Simulation summary

Ga3B4P7 [I-4m2], -3% (100) biaxial strain, out-of-plane dimension fixed; HISS; calculated smallest direct gap 0.898 eV; energy relative to the unstrained cell 31.68 meV/atom; mean in-plane stress, positive in tension -12.13 GPa
Cd3BeS2Te2 [R3m]; HSEsol; calculated smallest direct gap 0.926 eV; hole mass (harmonic mean over directions) 0.311 m_e
AgY2NaSe4 [P2/m], external pressure of 2 GPa; DD-r2SCANH; calculated smallest direct gap 3.174 eV
Ga2InB2P5 [R3m], external pressure of 1.5 GPa; HISS; calculated smallest direct gap 1.508 eV
WNa2O2F4 [C2/m]; DFT-LDA; calculated smallest direct gap 2.444 eV
LaLuSi2O7 [C2]; HSE06 hybrid DFT; calculated smallest direct gap 6.444 eV
HgCa2F6 [Immm], +2.4% (001) biaxial strain, out-of-plane dimension fixed; GLLB-SC; calculated smallest direct gap 5.942 eV
ZnHg2Mg3S6 [P3m1], same cell size and shape as Cd3Hg2ZnS6; HSE06 hybrid DFT; calculated smallest direct gap 1.506 eV
MgP4 (magnesium tetraphosphide) [P21/c]; OFR2; calculated smallest direct gap 0.821 eV
CdMgO2 [I-42d], external pressure of 12 GPa; DFT (PBEsol); calculated smallest direct gap 1.417 eV
SrCs2S2O8 [R-3m]; RS-DDH; calculated smallest direct gap 9.538 eV
GaAl4PAs4 [R3m]; HSE06 hybrid DFT; calculated smallest direct gap 2.362 eV
SrGeF6 (strontium hexafluorogermanate) [Fm-3m]; M08-HX; calculated smallest direct gap 12.13 eV
alpha-silicon nitride [P31c], (11-20) in-plane biaxial strain of +1.5%; HSE06 hybrid DFT; calculated smallest direct gap 6.234 eV; vs measured: unstrained Si3N4 (P31c): optical gap = 5.6 eV (powder, diffuse reflectance edge)
Rb3TlCl4 [I4/mmm], +3% biaxial strain in the (100) plane, other dimensions held; mTASK; calculated smallest direct gap 6.331 eV
Ca6Sn2O [Fm-3m]; r2SCAN meta-GGA; calculated smallest direct gap 0.572 eV